ScTc [Pmma, no. 51] by DFT (r2SCAN) → volume 17.1 Å³ per atom
O5TaTl5 [Cmc21, no. 36] by DFT (r2SCAN) → volume 20.3 Å³ per atom
α-ThSi2-type lanthanum disilicide by DFT (r2SCAN) → volume 21.9 Å³ per atom
Na2PtAsP [Cmcm] by DFT (PBE) → volume 21.8 Å³ per atom
Be2CoNi [Pmc21, no. 26] by DFT (r2SCAN) → volume 9.0 Å³ per atom
AuBrI2 [P-421m, no. 113], non-spin-polarized by r²SCAN+rVV10 → volume 34.3 Å³ per atom
BrInMgS2 [R-3m, no. 166] by optB86b-vdW → volume 22.8 Å³ per atom
CoGe2Y [Cmcm, no. 63] by DFT (r2SCAN) → volume 17.5 Å³ per atom
Ti2Os [Cmcm] by DFT (PBEsol) → volume 14.9 Å³ per atom
boracic acid (H3BO3) [P-1, no. 2] by r²SCAN+rVV10 → volume 8.6 Å³ per atom; vs experiment: H3BO3 (P32): volume 9.79 Å³/atom (297 K, diffraction)
GeLuNa [F-43m, no. 216] by DFT (r2SCAN) → volume 25.7 Å³ per atom
BiF7RbSb [Pmn21, no. 31] by DFT (r2SCAN) → volume 17.6 Å³ per atom